{"compound": "Mo₂ReS₄Se₂", "space_group": "Cm, monoclinic", "system": "-1.5% equibiaxial strain in (001)", "method": "r2SCAN+D3(BJ)", "calculated band gap [eV]": 0.00}
{"compound": "BiInSe₂", "space_group": "R3̄m, rhombohedral", "method": "HSE", "remark": "doubtful: the k-points may have missed a band edge, or a crossing of bands", "calculated band gap [eV]": 0.15}
{"compound": "ScPt2Al", "space_group": "Fm-3m", "method": "r2SCAN+SOC", "calculated band gap [eV]": 0.00}
{"compound": "BaYO₆I", "space_group": "P312, trigonal", "method": "GGA-PBEsol", "calculated band gap [eV]": 2.30}
{"compound": "hcp Rh", "space_group": "P6₃/mmc, hexagonal", "method": "HSE", "calculated band gap [eV]": 0.00, "lab value": "Rh (Fm-3m): band gap 0 eV (a metal, no gap)"}
{"compound": "A15 V₃Ge", "space_group": "Pm3̄n, cubic", "system": "+5.4% [110]/[001] shear strain", "method": "r2SCAN+D3(BJ)-ATM", "calculated band gap [eV]": 0.00, "lab value": "unstrained V3Ge (Pm-3n): band gap 0 eV (a metal, no gap)"}
{"compound": "Rb₂AgF₅", "space_group": "P4/mmm, tetragonal", "system": "under uniaxial strain of -0.5% in the [100] direction", "method": "v2-sregTM", "calculated band gap [eV]": 0.00}
{"compound": "NbWC₂", "space_group": "Pmm2, orthorhombic", "system": "under uniaxial strain of +3% in the [100] direction", "method": "r²SCAN", "calculated band gap [eV]": 0.00}